DFT results

| Compound | Space group | System | Method | Remark | Result | lab value |
|---|---|---|---|---|---|---|
| GaSbP₆ | R3m | -1% biaxial strain in the (0001) plane | GGA-PBEsol | - | mean atomic volume 19 Å^3/atom | - |
| cobalt monosilicide | P6₃/mmc | - | PET-OMat-S (machine-learned potential) | - | mean atomic volume 15 Å^3/atom | - |
| magnesium metasilicate | C2/m | - | GGA-PBEsol | - | cell length a 10.69 Å; unit-cell parameter b 2.801 Å; c-axis lattice parameter 6.327 Å; crystallographic density Dx 3.639 g/cm3; mean nearest-neighbour (NN) spacing 1.778 Å; lattice parameter β (conventional cell) 104.7 deg | MgSiO3 (enstatite, Pbca): density 3.209 g/cm³ (298 K, specific gravity) |
| Fe2Co | R32 | -1.5% biaxial strain in the (0001) plane | GGA-PBEsol | doubtful | elastic strain energy 10.09 meV atom⁻¹ | - |
| tungsten(VI) oxide | P-42₁m | -1% biaxial strain in the (001) plane | GGA-PBE | doubtful | harmonic mean of the directional hole effective masses 1.670 m0 | - |
| BaPbPI | Pmm2 | - | GGA-PBE | - | d_max from P to its first coordination shell 3.108 Å | - |
| ZrTiSiGe | Pmmm | - | TPSS | - | near-Fermi-level density of states (DOS, window half-width ≈ 0.2 eV) 0.520 states/eV per atom; average Fermi velocity 3.567 10⁵ m/s | - |
| SrCuGaP₂ | I-4m2 | - | WC | - | enthalpy of formation -0.6 eV/atom | - |
| RuCo4Ni2 | Cm | +0.8% biaxial strain in the (010) plane | GGA-PBEsol | - | near-Fermi-level density of states (DOS, window half-width ≈ 0.2 eV) 1.306 states/eV per atom; spin polarisation of the electronic states near the Fermi level -31.57 %; largest atomic spin magnetic moment 1.614 Bohr magnetons; elastic strain energy 1.596 meV atom⁻¹; mean biaxial stress (tension positive) 3.354 GPa | - |
| antifluorite dipotassium oxide | Fm-3m | - | GW (G0W0@PBE) | - | calculated band gap 3.3 eV | - |
| MnFePd | Fmm2 | - | GGA-PBE | - | magnetic moment per atom 0.0 μB per atom | - |
| β-silicon nitride | P6₃/m | +1.2% biaxial strain in the (0001) plane | non-SCC DFTB (tight binding) | without LO-TO splitting | ω_max(Γ) 1100 cm^-1 | unstrained Si3N4 (P63/m): highest zone-centre phonon 1047 cm⁻¹ (Raman) |